Formula & Symmetry & Case & lab value & Theory & Remark & Result \\
\hline
NaLiAgSb & F$\bar{4}$3m, No. 216 & - & - & GGA-PBEsol & - & bulk modulus 46 GPa \\
L12 Pt$_{3}$Ag & Pm$\bar{3}$m, No. 221 & uniaxial [001] strain of +1.6% & - & v2-sregTM & - & calculated band gap 0.00 eV \\
Fe$_{3}$N$_{2}$ & I4/mmm, No. 139 & uniaxially strained by +1.5% along [100], zero transverse strain & - & r²SCAN & not the ground state; doubtful: the cells may be in different spin or electronic states, so their differences needn't come from the stated change & mean distance to the nearest neighbour 1.937 Å; shortest distance from Fe to its first shell of neighbours 1.847 Å; longest distance from Fe to its first shell of neighbours 2.082 Å \\
ordered Ba$_{0.5}$Sr$_{0.5}$CuSb & Imm2, No. 44 & - & - & HSE & doubtful & calculated band gap 0.45 eV \\
Ti$_{2}$TaMo$_{3}$ & Cmmm, No. 65 & - & - & OFR2 & - & volume 15.8 Å³ per atom \\
Li$_{2}$SnPbSe$_{3}$ & Cm, No. 8 & - & - & LDA & - & formation energy -0.78 eV per atom \\
ordered In$_{0.25}$Ga$_{0.75}$P$_{0.25}$As$_{0.75}$ & R3m, No. 160 & uniaxial [1$\bar{1}$00] strain of +3% & - & GGA-PBEsol & without LO-TO splitting & highest zone-center phonon 323 cm⁻¹ \\
MoIr$_{7}$ & Fm$\bar{3}$m, No. 225 & - & - & SevenNet-0 (machine-learned potential) & - & formation energy -0.11 eV per atom \\
bcc molybdenum & - & (111)-plane biaxial strain: +1.6% & unstrained Mo (Im-3m): volume 15.57 Å³/atom (diffraction) & OFR2 & - & volume 15.7 Å³ per atom \\
Cu$_{3}$AgCl$_{4}$ & I$\bar{4}$2m, No. 121 & (001)-plane biaxial strain: +0.8% & - & GGA-PBEsol & - & energy relative to the unstrained cell 0.199 meV/atom; mean in-plane stress, positive in tension 0.199 GPa \\
ordered Cd$_{0.2}$Zn$_{0.8}$S$_{0.6}$Te$_{0.4}$ & R3m, No. 160 & - & - & GGA-PBEsol & - & volume 23.7 Å³ per atom \\
Ta$_{2}$NbC$_{2}$Si & I4mm, No. 107 & - & - & PET-MAD-S 1.6 (machine-learned potential) & - & volume 13.9 Å³ per atom \\
Al$_{2}$CN$_{2}$O$_{2}$ & P6$_{3}$/mmc, No. 194 & - & - & r²SCAN & without LO-TO splitting & highest zone-center phonon 2335 cm⁻¹ \\
indium orthotantalate (InTaO$_{4}$) & Cmmm, No. 65 & uniaxial [100] strain of -1% & unstrained InTaO4 (P2/c): volume 11.98 Å³/atom (diffraction) & GGA-PBEsol & - & volume 12.3 Å³ per atom \\
cadmium metavanadate (CdV$_{2}$O$_{6}$) & Amm2, No. 38 & - & CdV2O6 (C2/m): volume 12.01 Å³/atom (diffraction) & HSE & - & volume 17.1 Å³ per atom \\
orthorhombic CaMgHf2O6 & Imm2 & - & - & MS0 & - & volume 12.1 Å³ per atom \\
ordered ZnS$_{0.4}$Te$_{0.6}$ & Imm2, No. 44 & - & - & MS1 & doubtful: it includes the strain energy of another functional's geometry & formation energy -0.53 eV per atom \\
Au$_{2}$In$_{3}$Ag & P$\bar{4}$m2, No. 115 & - & - & GGA-PBEsol & - & phonon-limited resistivity at 300 K 10.3 μΩ cm \\
ordered In$_{0.8}$Al$_{0.2}$P$_{0.8}$As$_{0.2}$ & Imm2, No. 44 & (010)-plane biaxial strain: -1.5% & - & r²SCAN & - & calculated band gap 1.23 eV \\
ordered Mg$_{0.5}$Zn$_{0.5}$Te & P$\bar{4}$m2, No. 115 & - & - & GGA-PBEsol & - & calculated band gap 1.54 eV \\
Cs$_{5}$AuO$_{2}$Te & P4/mmm, No. 123 & - & - & optB88-vdW & doubtful & electron effective mass 0.60 electron masses \\
HfTaNbC3 & Imm2 & - & - & r²SCAN & - & lattice constant a 3.197 Å; lattice constant b 4.524 Å; lattice constant c 9.592 Å; density 11.69 g/cm³; mean distance to the nearest neighbour 2.248 Å; shortest distance from Ta to its first shell of neighbours 2.234 Å \\
SrPb2Se3 & P-3m1 & - & - & PBE0-1/3 & - & calculated smallest direct gap 2.417 eV \\
CoNb & P4/mmm, No. 123 & - & - & r²SCAN & - & lattice constant a 2.770 Å; lattice constant c 3.606 Å; density 9.109 g/cm³; mean distance to the nearest neighbour 2.663 Å; mean distance from Nb to its 12 nearest neighbours 2.698 Å \\